First-principles data

Formula & Space group & System & experiment & Method & Remark & Result \\
\hline
K$_{5}$SeCl$_{3}$ & P-62m & - & - & HSE & - & computed energy gap 1.59 eV \\
NaGaO$_{2}$ & Pna2$_{1}$ & - & - & MACE-MPA-0 (machine-learned potential) & - & enthalpy of formation -2.01 eV atom⁻¹ \\
Mg$_{5}$CdO$_{6}$ & C2/m & (001) plane strained biaxially by -0.75% & - & GGA-PBEsol & doubtful & directionally averaged hole effective mass (harmonic mean) 3.115 m_e \\
cubic perovskite LiBaF$_{3}$ & - & under +4.5% shear between [110] and [001] & unstrained LiBaF3 (Pm-3m): optical gap = 10.08 eV (single crystal, VUV absorption edge) & optB88-vdW & - & computed lowest direct bandgap 6.664 eV \\
W4VN5 & I4/m & at 4.5 GPa & - & BLYP & - & spin polarization near the Fermi level 56.00 % \\
MnBi & P63/mmc & +2.4% biaxial strain in the (0001) plane & unstrained MnBi (NiAs type, low-temperature phase, P63/mmc): saturation moment per atom = 1.92 μB & AM05 & - & magnetic moment 1.74 μB per atom \\
PbGeSe$_{3}$ & P3m1 & - & - & rVV10 & without LO-TO splitting & maximum zone-center phonon frequency (no LO-TO splitting) 197 cm-1 \\
Sc2GaAlO6 & P-6m2 & -3% biaxial strain in the (0001) plane & - & DFT-LDA & - & lattice constant a 3.133 Å; c-axis length 11.84 Å; crystal density 4.662 g/cm^3; average distance from each atom to its closest neighbor 1.910 Å; shortest Al–neighbor distance in the first coordination shell 1.809 Å; longest Al bond length in the first coordination shell 1.872 Å \\
Cu$_{2}$ScGaO$_{4}$ & P-3m1 & - & - & LDA+U & - & electron band mass 0.44 m_e \\
Se & Pm-3m & - & Se (P21/c): volume = 29.81 Å³/atom (299 K, diffraction) & PBE+D3(BJ) & - & volume 21.8 Å3/atom \\
Mo$_{2}$Sn$_{3}$S$_{10}$ & C2/m & uniaxial ε_[010] = +2.4%, ε$_{⊥}$ = 0 & - & rev-vdW-DF2 & - & average distance from each atom to its closest neighbor 2.514 Å; shortest Sn–neighbor distance in the first coordination shell 2.547 Å; longest Sn bond length in the first coordination shell 2.613 Å \\
Ti$_{2}$MoN$_{3}$ & Immm & - & - & r²SCAN & doubtful: it includes the strain energy of another functional's geometry & enthalpy of formation -1.39 eV atom⁻¹ \\